Calculated properties

FeLa₃O₆ (Cmc2₁), ↑↓↑↓ spin stacking of (001) planes by LAK -> calculated direct gap Eg,dir 2.941 eV
bromoform (CHBr₃) (P6₃), at a pressure of 4.5 GPa by HSE06+D3 -> calculated direct gap Eg,dir 4.802 eV
Cd₇Se₃Te₄ (R3m) by DFT-HSE06 -> calculated direct gap Eg,dir 1.032 eV
Ag₂PbGeS₃Se (P2₁) by DFT-r2SCAN -> calculated direct gap Eg,dir 1.134 eV
BaLiP (P63/mmc) by DFT-HSE06 -> calculated direct gap Eg,dir 1.690 eV
Sn₂Pb₃Se₅ (I4/mmm) by vdW-DF2 -> calculated direct gap Eg,dir 0.318 eV
SnCdK₂I₆ (R3) by GW (G₀W₀@r²SCAN) -> calculated direct gap Eg,dir 2.936 eV
HfSe3 (Cmcm), at 1 GPa by DFT-r2SCAN -> calculated direct gap Eg,dir 0.641 eV
Mg2YTaO6 (R3) by HSEsol -> calculated direct gap Eg,dir 6.028 eV
Nb₂O₅ (P1̄) by QSGW -> calculated direct gap Eg,dir 5.635 eV [lab value: Nb2O5 (orthorhombic T-phase, Pbam): band gap = 3.42 eV (powder, UV-vis spectroscopy)]
SnCdNaKS₄ (I4̄), applied [100]–[001] shear of +2.25% by DFT (LDA) -> calculated direct gap Eg,dir 1.796 eV
n-butane (C₄H₁₀), ε_biax = -1.2% in the (001) plane by MGGAC -> calculated direct gap Eg,dir 8.132 eV